Simulation summary

With r2SCAN, we obtain for TiWSi4 (space group Amm2, orthorhombic) (-2.4% biaxial strain parallel to (001)) an average DOS within approximately ±0.2 eV of the Fermi level of 0.562 states/eV per atom and a mean in-plane stress (negative in compression) of -5.432 GPa. Calculations on a two-dimensional crystal of TaWS4 with PBE yield an average DOS within approximately ±0.2 eV of the Fermi level of 0.385 states/eV per atom. With r2SCAN, we obtain for a sheet of NbTe2 (on the lattice of VTe2) (remark: doubtful) an average DOS within approximately ±0.2 eV of the Fermi level of 0.720 states/eV per atom. With PBEsol, we obtain for Ti2SiGe (space group Pmma, orthorhombic) an average DOS within approximately ±0.2 eV of the Fermi level of 0.501 states/eV per atom. With r2SCAN, we obtain for LaCrGe3 (space group P63/mmc) (+1.5% biaxial strain in the (11-20) plane) an average DOS within approximately ±0.2 eV of the Fermi level of 0.428 states/eV per atom, an electron spin polarization in an energy window around EF of 45.98 % and a maximum spin magnetic moment on a single atom of 2.541 μ_B. Experiment gives unstrained LaCrGe3 (hexagonal perovskite, P63/mmc) an ordered moment of 1.4 μB (for Cr, 5 K, neutron powder diffraction). With LDA, we obtain for Co3Ag3Sn2 (space group R3m, rhombohedral) an average DOS within approximately ±0.2 eV of the Fermi level of 0.929 states/eV per atom, an electron spin polarization in an energy window around EF of -48.99 % and a maximum spin magnetic moment on a single atom of 1.406 μ_B. With PW91, we obtain for NbW3 (space group Cmmm, orthorhombic) (+1.5% biaxial strain parallel to (001)) an average DOS within approximately ±0.2 eV of the Fermi level of 0.418 states/eV per atom, a strain energy Es of 10.06 meV atom⁻¹ and a mean in-plane stress (negative in compression) of 6.246 GPa. With PBE, we obtain for CdCuO2 (space group P-4m2) an average DOS within approximately ±0.2 eV of the Fermi level of 0.264 states/eV per atom, an avg. Fermi velocity vF of 4.514 10⁵ m/s, a Hill-averaged shear modulus GH of 35.47 GPa, an E_VRH of 97.02 GPa, a C11 of 244.9 GPa and a C12 of 194.9 GPa.